{"compound": "monoclinic ZrCl₄", "space_group": "P2/c, monoclinic", "system": "sheared by +2.25% between the [010] and [001] axes", "method": "HSE06@PBE", "calculated band gap [eV]": 5.16}
{"compound": "monoclinic GaAlSb₂", "space_group": "Cm, monoclinic", "system": "(001) biaxial strain, ε = -1%", "method": "PBE", "calculated band gap [eV]": 0.00}
{"compound": "cubic Sr₂ZrGeO₆", "space_group": "Fm3̄m, cubic", "method": "PBE0@PBE", "calculated band gap [eV]": 6.71}
{"compound": "hexagonal ZrOs₂", "space_group": "P6₃/mmc, hexagonal", "system": "at p = 4.5 GPa", "lab value": "ZrOs2 (C14, P63/mmc) at ambient pressure: band gap 0 eV (a metal, no gap)", "method": "PBE", "calculated band gap [eV]": 0.00}
{"compound": "1T-HfS2", "space_group": "P-3m1", "system": "-1% uniaxial strain along [1-100]", "lab value": "HfS2 (P-3m1): band gap 1.96 eV (n-type)", "method": "GLLB-SC", "calculated band gap [eV]": 1.76}
{"compound": "orthorhombic Sr₂SnTiO₆", "space_group": "Pmm2, orthorhombic", "method": "LDA+U", "calculated band gap [eV]": 2.30}
{"compound": "hexagonal VReS₄", "space_group": "P6̄m2, hexagonal", "system": "(0001) biaxial strain, ε = +1.5%", "method": "PBE+D3(BJ)", "calculated band gap [eV]": 0.00}
{"compound": "trigonal GaAlN₂", "space_group": "P3m1, trigonal", "method": "GW (G₀W₀@PBE)", "calculated band gap [eV]": 4.07}
{"compound": "orthorhombic In₂Ga₂AlN₅", "space_group": "C222, orthorhombic", "method": "PBE+D3", "calculated band gap [eV]": 0.78}
{"compound": "high quartz (SiO₂)", "system": "under uniaxial strain of +0.5% in the [0001] direction", "lab value": "unstrained SiO2 (amorphous, fused silica): band gap 9.0 eV (298 K)", "method": "PBE0@PBE", "calculated band gap [eV]": 8.13}
{"compound": "monoclinic La₂YLuO₆", "space_group": "Pm, monoclinic", "method": "r2SCAN+D3(BJ)", "calculated band gap [eV]": 4.37}
{"compound": "cubic TiGe", "space_group": "F4̄3m, cubic", "method": "HSEsol", "remark": "doubtful: the step to a band edge, which was taken from another method's bands, may not hold here", "calculated band gap [eV]": 0.72}
{"compound": "rutile MgF2", "space_group": "P42/mnm", "system": "started as Pnnm", "lab value": "band gap 12.4 eV (reflectance)", "method": "LDA (VWN)", "calculated band gap [eV]": 6.48}
{"compound": "orthorhombic KLuSeTe", "space_group": "Pmm2, orthorhombic", "method": "PBE+D3", "calculated band gap [eV]": 1.80}
{"compound": "trigonal GaAl₂Sb₃", "space_group": "P3m1, trigonal", "method": "HSE06@PBE", "calculated band gap [eV]": 1.17}
{"compound": "trigonal HfSiC₂", "space_group": "P3m1, trigonal", "method": "HSE06", "calculated band gap [eV]": 1.93}
{"compound": "monoclinic HfO2", "space_group": "P21/c", "system": "-3% biaxial strain in the (001) plane", "lab value": "unstrained HfO2 (monoclinic, P21/c): band gap 6.0 eV (approximate)", "method": "HSE06@PBE", "calculated band gap [eV]": 6.06}
{"compound": "monoclinic Li₃Al₂NiO₆", "space_group": "C2/m, monoclinic", "method": "LDA+U", "calculated band gap [eV]": 0.98}
{"compound": "Ba2FeVO6", "space_group": "Pmm2", "method": "PBEsol", "calculated band gap [eV]": 0.00}
{"compound": "orthorhombic VRuO₄", "space_group": "Cmmm, orthorhombic", "system": "(001) biaxial strain, ε = -1%", "method": "PBE", "calculated band gap [eV]": 0.00}
{"compound": "tetragonal CaCdO₂", "space_group": "P4/mmm, tetragonal", "lab value": "Cd0.5Ca0.5O (alloy, Fm-3m): optical gap 2.83 eV", "method": "PBE", "calculated band gap [eV]": 0.34}
{"compound": "TaNbP2", "space_group": "Imm2", "system": "+3% uniaxial strain along [010]", "method": "HSE06", "calculated band gap [eV]": 0.00}
{"compound": "orthorhombic CdSn₃O₄", "space_group": "Pmm2, orthorhombic", "system": "at p = 3 GPa", "method": "LDA", "calculated band gap [eV]": 0.00}
{"compound": "orthorhombic HfVN₂", "space_group": "Pmmm, orthorhombic", "system": "(001) biaxial strain, ε = -0.75%", "method": "PBE", "calculated band gap [eV]": 0.00}